First-principles data

hybrid DFT (HSE06) predicts that Cs2SF4Cl2 (I4/m) (on the lattice of Cs2SeF4Cl2) has a calculated minimum vertical band gap of 3.084 eV.

DFT (PBEsol) gives Ca2RhNiZn (Imm2, No. 44) (at 3 GPa) a density of states N(E) averaged over approximately EF ± 0.2 eV of 0.434 states/eV per atom.

PET-MAD-S 1.6 (machine-learned potential) predicts that LiAuH2 (R-3m, No. 166) (remark: without LO-TO splitting) has a highest optical phonon frequency at Γ of 2044 cm⁻¹.

DFT (r2SCAN) predicts that LuIr (P63/mmc, No. 194) (uniaxial strain ∥ [0001]: -2.4%) (remark: doubtful) has an E_strained − E_unstrained of 2.996 meV atom⁻¹.

DFT (PBEsol) predicts that LaBiO2S (P3m1, No. 156) has a C33 of 158.7 GPa, a C44 of 54.10 GPa, a ν_VRH of 0.318, an aggregate compressional wave velocity VP of 4.779 km/s, a polycrystalline shear wave velocity of 2.470 km/s and a θD from the mean sound velocity of 310.1 K.

PET-OMat-S (machine-learned potential) predicts that LaRh2PtB (P4/mmm) has a V/N of 16.1 Å³ per atom.

MACE-MPA-0 (machine-learned potential) predicts that Hf3CuZn2 (P4/mmm) has a C44 of 79.28 GPa, a ν_VRH of 0.315, an aggregate compressional wave velocity VP of 3.892 km/s, a polycrystalline shear wave velocity of 2.025 km/s and a θD from the mean sound velocity of 259.6 K.

DFT (r2SCAN) gives RbCrF6 (R-3, No. 148) (-1.2% equibiaxial strain in (0001)) a V/N of 14.6 Å³ per atom.

DFT (r2SCAN) predicts that Rb2PdSe2 (Immm, No. 71) has a calculated density of 4.883 g/cm³, an average nearest-neighbour interatomic distance of 2.904 Å, an a of 3.806 Å, a lattice constant b of 7.665 Å, a lattice parameter c of 10.15 Å and a ⟨dNN⟩ (Rb site, 17-fold coordination) of 3.896 Å.

DFT (PBEsol) predicts that CsYSe2 (R3m, No. 160) has a C33 of 78.41 GPa, a C44 of 19.76 GPa, a ν_VRH of 0.259, an aggregate compressional wave velocity VP of 3.605 km/s, a polycrystalline shear wave velocity of 2.057 km/s and a θD from the mean sound velocity of 216.2 K.

hybrid DFT (HSE06) gives wurtzite GaN (P63mc) a calculated minimum vertical band gap of 3.193 eV. Measurements on it find a band gap of 3.39 eV (300 K).

DD-r2SCANH predicts that Na2LiRhCl6 (R3, No. 146) (uniaxial ε_[0001] = +1.6%, ε⊥ = 0) has a calculated E_gap of 5.69 eV.

DFT (r2SCAN) predicts that YIn2Te2S2 (Cm, No. 8) has a min. optical phonon freq. at Γ (imag. as negative) of 14.76 cm⁻¹.

DFT (PBEsol) predicts that MgZn2O3 (P3m1, No. 156) (+1.5% equibiaxial strain in (0001)) (remark: without LO-TO splitting) has a highest optical phonon frequency at Γ of 570 cm⁻¹.

PET-MAD-S 1.6 (machine-learned potential) gives Sc2InAl2N5 (R-3m) a min. optical phonon freq. at Γ (imag. as negative) of 105.7 cm⁻¹ and an in-plane (⊥ c) lattice thermal conductivity at 300 K of 11.35 W/mK.

DFT (r2SCAN) gives B6Sb5P (P31m, No. 157) a calculated minimum vertical band gap of 1.289 eV.

hybrid DFT (HSE06) gives CdY2Ag (P4/mmm, No. 123) a density of states N(E) averaged over approximately EF ± 0.2 eV of 0.600 states/eV per atom and an average band velocity magnitude at EF of 5.096 10⁵ m/s.

DFT (PBEsol) predicts that HfTiVSi6 (Cm, No. 8) has a density of states N(E) averaged over approximately EF ± 0.2 eV of 0.482 states/eV per atom, a VRH shear modulus G of 106.5 GPa, an aggregate Young's modulus Y (VRH) of 259.2 GPa, a ν_VRH of 0.217, an aggregate compressional wave velocity VP of 7.099 km/s and a polycrystalline shear wave velocity of 4.268 km/s.

DFT (r2SCAN) predicts that AlGaP2 (P-4m2) (3 + 3 superlattice) has a mean κ_lat (T = 300 K) of 44.81 W/mK, an in-plane (⊥ c) lattice thermal conductivity at 300 K of 51.60 W/mK, a lattice thermal conductivity in the c direction at 300 K of 31.22 W/mK and a κl,avg (300 K, no isotope scattering) of 46.16 W/mK.

PBE0 gives CsGeSbI6 (P312, No. 149) a V/N of 51.0 Å³ per atom.

MS1 gives β-Si3N4 a V/N of 10.5 Å³ per atom. Measurements on it find a volume of 10.39 Å³/atom (200 K, diffraction).

DFT (PBEsol) gives ordered Hf0.5Zr0.5C (P4/mmm, No. 123) a ΔEf of -0.98 eV/atom.

MACE-MPA-0 (machine-learned potential) gives LaAuGaAl2 (Imm2, No. 44) a V/N of 21.0 Å³ per atom.

DD-r2SCANH gives In2AlN3 (P-3m1, No. 164) (at 3 GPa) a calculated E_gap of 2.56 eV.

DFT (PBEsol) predicts that ZrAuZn2 (P4/mmm, No. 123) has a C13 of 101.6 GPa, a C33 of 145.3 GPa, a C44 of 67.21 GPa, a direction-averaged Drude plasma frequency of 5.734 eV, a Drude ħω_p (ab-plane component) of 6.353 eV and a c-axis unscreened plasma energy of 4.236 eV.

DFT (r2SCAN) gives Ti2GeSSe5 (P3m1, No. 156) a density of states N(E) averaged over approximately EF ± 0.2 eV of 0.161 states/eV per atom.

DFT (PBEsol) predicts that Pt (I4/mmm, No. 139) has a resistivity ρ at 300 K of 4.3 uOhm cm. Measurements on Pt (Fm-3m) find a resistivity of 10.6 μΩ cm (bulk).

hybrid DFT (HSE06) predicts that TaTiV2N4 (Pmm2, No. 25) has a ΔEf of -1.31 eV/atom.

hybrid DFT (HSE06) predicts that alpha-Zr (P63/mmc) (+1.5% shear strain between [11-20] and [0001]) has a calculated E_gap of 0.00 eV. In experiments on unstrained Zr (hexagonal, P63/mmc), the band gap is 0 eV (a metal, no gap).

r2SCAN+D3(BJ) predicts that Sc2SnSi3O11 (P1) has a calculated minimum vertical band gap of 4.200 eV.

MACE-MPA-0 (machine-learned potential) gives V2W3C5 (Amm2, No. 38) a ΔEf of -0.17 eV/atom.

DFT (r2SCAN) gives SrZrO2Se (P4mm, No. 99) a ΔEf of -3.08 eV/atom.